According to DFT (r2SCAN), rhombohedral MoPd4 [R-3m] has a DOS within ~0.2 eV of E_F of 1.238 states/eV per atom.
At the HISS level, tetragonal Mg4LaCd [P4/mmm] shows a mean atomic volume of 25.1 Å^3/atom.
At the DFT (PBEsol) level, Sn2GeSi [Pmm2] shows a bulk modulus B of 56 GPa.
According to DFT (r2SCAN), triclinic Mn2As3P5 [P1] (remark: doubtful: the gap is so narrow that the bands may be inverted) has an average electron effective mass of 0.94 m₀.
According to DFT (r2SCAN), TiNbMoCu [F-43m] (-0.5% biaxial strain in the (001) plane) has a density of 8.056 g/cm³, a mean distance to the closest neighbouring atom of 2.719 Å, a shortest Nb–X distance (X in the first shell) of 2.719 Å, a maximum first-shell bond length around niobium of 2.719 Å and a (001) out-of-plane strain of 0.704 %.
According to hybrid DFT (HSE06), tetragonal TaFeRh2 [P4/mmm] (remark: doubtful) has a ΔH_f of -0.65 eV atom⁻¹.
At the DFT (r2SCAN) level, rhombohedral potassium metatantalate (KTaO3) [R-3] shows a total energy with respect to the Pm-3m structure of 49.22 meV atom⁻¹.
At the DFT (r2SCAN) level, HfVW2 [Cmmm] shows a DOS within ~0.2 eV of E_F of 0.902 states/eV per atom, a Fermi velocity averaged over the Fermi surface of 4.344 10⁵ m/s, a ħω_p (directional average) of 6.305 eV and a direction-averaged ρλ of 7.069 10⁻¹⁶ Ω m².
According to DFT (r2SCAN), Cd4Hg2S3TeSe2 [Cm] (-2.4% biaxial strain in the (001) plane) has a lowest ω_opt(Γ) (< 0 if imaginary) of 18.07 cm⁻¹.
At the DFT (r2SCAN) level, rhombohedral KClF6 [R-3] (uniaxial [11-20] strain of +0.75%) shows a calculated minimum vertical band gap of 3.589 eV.
At the DFT (PBEsol) level, monoclinic Cu2AgSbTe4 [C2/m] shows a ΔH_f of 0.02 eV atom⁻¹.
According to MACE-MPA-0 (machine-learned potential), monoclinic SrGe4O9 [C2] has a lowest ω_opt(Γ) (< 0 if imaginary) of 64.99 cm⁻¹.
At the PET-OMat-S (machine-learned potential) level, trigonal VMoSi2C4 [P3m1] shows a lowest ω_opt(Γ) (< 0 if imaginary) of 101.1 cm⁻¹.
According to DFT (PBEsol), tetragonal Ca4S3Se [P4/mmm] (at p = 0.5 GPa) has a mean atomic volume of 22.9 Å^3/atom.
At the DFT (PBEsol) level, Cs3RbTe2 [P-4m2] (+1.5% biaxial strain in the (001) plane) shows a mean atomic volume of 56.0 Å^3/atom.
According to rMS-RPBEl, rhombohedral Li2MgZnN2 [R3m] has a ΔH_f of -0.34 eV atom⁻¹.
At the PBE0+SOC level, rhombohedral Ca2TeI2 [R-3m] (with the lattice vectors of Sr2TeI2) shows a calculated minimum vertical band gap of 4.515 eV.
According to hybrid DFT (HSE06), cubic TiTaCr4 [F-43m] ((110) biaxial strain, ε = -2%) has a mean atomic volume of 12.9 Å^3/atom.
At the DFT (r2SCAN) level, cubic BaPO3 [Fm-3m] (remark: without LO-TO splitting) shows a highest optical phonon frequency at Γ of 613 cm⁻¹.
According to MACE-MPA-0 (machine-learned potential), tetragonal TiFe2Cr [P4/mmm] has an elastic stiffness constant C44 of 96.79 GPa, a Voigt-Reuss-Hill Poisson ratio ν_VRH of 0.271, a polycrystalline longitudinal elastic wave velocity v_l of 5.878 km s⁻¹, a transverse sound velocity v_t of the polycrystalline aggregate of 3.292 km s⁻¹ and a Debye temperature from elastic constants of 472.8 K.
At the MS-B86bl level, orthorhombic MgSc2In [Pmmm] shows a mean atomic volume of 23.1 Å^3/atom.
At the DFT (r2SCAN) level, MoSi2 [Cmcm] (remark: without LO-TO splitting) shows a highest optical phonon frequency at Γ of 361 cm⁻¹. In experiments on MoSi2 (I4/mmm), the highest zone-centre phonon is 440 cm⁻¹ (Raman scattering).
According to DFT (PBEsol), HgMg3Te2Se2 [Amm2] has a bulk modulus B of 42 GPa.
According to WC, monoclinic CsRbK2I4 [P2/m] has a lowest ω_opt(Γ) (< 0 if imaginary) of 25.83 cm⁻¹.
According to DFT (r2SCAN), orthorhombic MgZn2SeTe2 [Imm2] has a mean atomic volume of 28.0 Å^3/atom.
At the DFT (r2SCAN) level, WGaS4 [C2/m] (remark: doubtful: differences from other cells or methods may come from unequal k-meshes, smearings or other settings) shows a max. Γ phonon freq. (computed cell) of 456.3 cm⁻¹.
According to DFT (r2SCAN), rhombohedral MoCu4 [R-3m] has a density of 9.269 g/cm³, a mean distance to the closest neighbouring atom of 2.541 Å, a unit cell dimension a of 2.613 Å, a c-axis length of 31.83 Å and a mean distance between the copper site and the 12 closest atoms of 2.594 Å.
According to DFT (LDA), tetragonal ZrInSn2 [P4/mmm] has a DOS within ~0.2 eV of E_F of 0.723 states/eV per atom and a Fermi velocity averaged over the Fermi surface of 5.521 10⁵ m/s.
At the DFT (r2SCAN) level, orthorhombic In3AlP3As [Amm2] ((010) biaxial strain, ε = -2.4%) shows a unit cell dimension a of 4.041 Å, a lattice parameter b of 8.401 Å, a c-axis length of 11.41 Å, a density of 4.623 g/cm³, a mean distance to the closest neighbouring atom of 2.452 Å and a shortest Al–X distance (X in the first shell) of 2.382 Å.
At the PET-OMAD-S (machine-learned potential) level, tetragonal CaHfPt2Al [I-4m2] shows a lowest ω_opt(Γ) (< 0 if imaginary) of 89.45 cm⁻¹.
At the MACE-MPA-0 (machine-learned potential) level, tetragonal WNi3MgZn [I4/mmm] shows a ΔH_f of -0.13 eV atom⁻¹.
At the PET-MAD-S 1.6 (machine-learned potential) level, trigonal SnGe9Si2 [P3m1] shows a G_H of 38.06 GPa, a modulus of elasticity (Hill average) of 95.01 GPa, an elastic stiffness constant C11 of 116.1 GPa, an elastic stiffness constant C12 of 40.84 GPa, an elastic stiffness constant C13 of 27.21 GPa and an elastic stiffness constant C33 of 143.8 GPa.